Calculated properties

Calculations on Ag2 Cu3 Zn1 (No. 123) with HSE yield a lowest Γ-point phonon frequency excluding acoustic modes (imaginary reported as negative) of 72.99 1/cm.
With BEEF-vdW, we obtain for Co1 Ni1 Pt1 Sc3 (No. 139) a mean atomic volume of 16.6 Å3/atom.
Calculations on Re1 S3 Se1 Ti1 (No. 156) with r2SCAN+rVV10 yield an electronic density of states near the Fermi level (within about 0.2 eV) of 0.509 states/eV per atom, a DOS spin polarization near EF of 65.70 % and a highest spin magnetic moment among all atomic sites of 0.594 Bohr magnetons.
With r²SCAN, we obtain for Mg1 Pb2 Se3 (No. 164) a mean atomic volume of 26.4 Å3/atom.
With GGA-PBEsol, we obtain for Cd5S2Se2Te (R3m) a lowest Γ-point phonon frequency excluding acoustic modes (imaginary reported as negative) of 21.70 1/cm.
Calculations on half-Heusler ScPtSb (No. 216) with GGA-PBEsol yield a speed of sound (longitudinal, polycrystalline) of 4.628 km s⁻¹, a transverse acoustic velocity vT in polycrystalline form of 2.488 km s⁻¹ and a Debye temperature derived from elastic moduli of 299.9 K.
With r²SCAN, we obtain for Ga3 O8 Sc1 Zn2 (No. 166) a low-frequency dielectric constant of 11.9.
With r²SCAN, we obtain for In5 Mg3 Ni4 (No. 215) an electronic density of states near the Fermi level (within about 0.4 eV) of 0.509 states/eV per atom.
With r²SCAN, we obtain for Ir2 Mo1 Ni2 W3 (No. 42) an electronic density of states near the Fermi level (within about 0.4 eV) of 0.658 states/eV per atom, a maximum zone-centre vibrational frequency of the computational cell of 241.0 1/cm and a ΔH_mix relative to Mo2IrNi (Pmmm) and W2IrNi (Pmmm) of -1.772 meV per atom.
Calculations on nickel metasilicate (NiSiO3) (No. 148) with PBEsol+DMFT (remark: doubtful: the differences between the cells may be largely numerical noise or rounding) yield a theoretical bandgap of 6.01 eV.
With HISS, we obtain for Al1 Ir1 Ru1 Ta1 (No. 160) an electronic density of states near the Fermi level (within about 0.4 eV) of 0.740 states/eV per atom.
With PET-OMat-S (machine-learned potential), we obtain for Ge1 Pt1 Zr1 (No. 216) ((001) biaxial strain, ε = -4.5%) a mean atomic volume of 19.2 Å3/atom. When unstrained Ge1 Pt1 Zr1 (Pnma) is measured, the volume is 16.91 Å³/atom (295 K, diffraction).